According to mBEEF, InGeTe2 in No. 123 has an electronic DOS in a window of about ±0.2 eV centered on the Fermi energy of 0.481 states/eV per atom and an average vF of 5.700 10⁵ m/s. According to HSE06 hybrid DFT, CuPdHf in No. 107 (-0.5% biaxial strain in the (110) plane) has a calculated electronic band gap of 0.00 eV. At the DFT (PBEsol) level, Sc2ZrIn in P4/mmm shows an incompressibility of 77 GPa. According to TPSSh, ZnCdGe2As4 in No. 82 has a calculated lowest direct bandgap of 0.572 eV. According to MACE-MPA-0 (machine-learned potential), CsTlTaCl6 in P3m1 (+3% biaxial strain in the (0001) plane) (remark: doubtful: it relaxed to a cell whose proportions differ from the given one's by over 8%) has a mean atomic volume of 34.8 Å3/atom. According to DFT (PBEsol), Ni3W in No. 223 (remark: without LO-TO splitting) has a highest-frequency Γ mode without LO–TO splitting of 422 1/cm. At the DFT (PBEsol) level, ZrTaCrC in P-6m2 shows a heat of formation of -0.07 eV per atom. At the r2SCAN meta-GGA level, SnGeBi4Se8 in R3m shows an absorption edge at α = 10 μm⁻¹ of 1.288 eV, a reflectivity at 589 nm of 41.17 %, a refractive index at 589 nm of 4.136, a k (589 nm) of 1.321, a refractive index at 193 nm of 0.889 and a k (193 nm) of 1.915. According to r2SCAN meta-GGA, HfBi2BaO6 in No. 146 (on the lattice of SrBi2HfO6) has a median energy of optical transitions of 6.720 eV. According to r2SCAN+D3(BJ), selenium dioxide in No. 19 (+2.4% shear strain between [100] and [001]) has a strain energy Es of 0.467 meV/atom and a shear stress of 0.406 GPa. At the r2SCAN-L level, TlH2N in No. 11 (+1% biaxial strain in the (001) plane) (remark: doubtful: a label or description may not fit the structure that was computed) shows a harmonic average of the effective mass of holes over crystal directions of 0.837 mₑ. According to B1WC, CdAu2GeS4 in No. 121 has a calculated electronic band gap of 0.37 eV. According to DFT-LDA, Ga5IrNb in No. 123 (on the lattice of ZrIrGa5) has an electronic DOS in a window of about ±0.2 eV centered on the Fermi energy of 0.513 states/eV per atom. At the HSE06+D3 level, Na2H16SO12 in No. 2 shows a calculated electronic band gap of 7.22 eV. Measurements on unstrained SnSe2 (trigonal, P-3m1) find an electron mass of 2.9 m_e (density-of-states). At the r2SCAN+D3(BJ) level, 1T-tin diselenide in No. 164 (+0.75% biaxial strain in the (10-10) plane) shows an electron effective mass of 0.34 mₑ. At the HSE06 hybrid DFT level, Mg2ZrTaN4 in P2/m shows a calculated electronic band gap of 0.00 eV. At the HSE06 hybrid DFT level, AuNaCaGeS4 in No. 5 (-1.5% biaxial strain in the (010) plane) shows a calculated electronic band gap of 2.80 eV. At the DFT (PBEsol) level, ZnAt2 in I-42d shows an electron effective mass of 0.16 mₑ. At the DFT (PBEsol) level, Cd3HgS2Se2 in R3m (+0.8% biaxial strain in the (11-20) plane) shows a mean atomic volume of 26.9 Å3/atom. At the DFT (PBEsol) level, MnSTe in P-6m2 (remark: not the ground state; doubtful: it includes the strain energy of another functional's geometry) shows a heat of formation of -0.21 eV per atom. According to r2SCAN meta-GGA, Fe10CoPd in P-1 has a net spin moment of 2.47 μ_B/atom. According to DFT (PBEsol), Fe6InGe in P4/mmm has a heat of formation of 0.01 eV per atom. At the evGW0@r2SCAN level, AlB2N3 in P63/m shows a calculated electronic band gap of 4.63 eV. At the HSE06 hybrid DFT level, TlNiTe in No. 12 (on the lattice of NiTlSe) (remark: doubtful: it relaxed to a cell whose proportions differ from the given one's by over 8%) shows a calculated electronic band gap of 0.00 eV. According to DFT (PBEsol), Al2PtTi in No. 123 has a heat of formation of -0.70 eV per atom. According to MS-PBEl, Re4Fe7RhSi4 in P-43m has a calculated electronic band gap of 0.00 eV. According to TASK, Li4SiGeS6 in P1 has an electron effective mass of 1.57 mₑ. According to PET-MAD-S 1.6 (machine-learned potential), Zr5N4 in No. 166 has a wavenumber of the lowest-lying optical phonon at the Brillouin zone centre (negative if imaginary) of 76.54 1/cm. According to r2SCAN-L, C4H11NO2 in P21/c (at 4.5 GPa) has a calculated lowest direct bandgap of 5.606 eV. At the MACE-MPA-0 (machine-learned potential) level, Ni3YSi2 in No. 191 shows an elastic stiffness c44 of 94.59 GPa, a Poisson's ratio (Hill) of 0.248, a polycrystalline P-wave velocity of 6.376 km/s, an aggregate shear-wave velocity VS of 3.689 km/s and a θD from elastic constants of 504.8 K. At the WC level, ZnHgSeTe in No. 115 shows a calculated electronic band gap of 0.00 eV. In experiments on C7H7ClO4 (P-1) at ambient pressure, the volume is 10.36 Å³/atom (120 K, diffraction). At the HSE06+D3(BJ) level, C7H7ClO4 in P-1 (at 0.5 GPa) shows a mean atomic volume of 9.9 Å3/atom.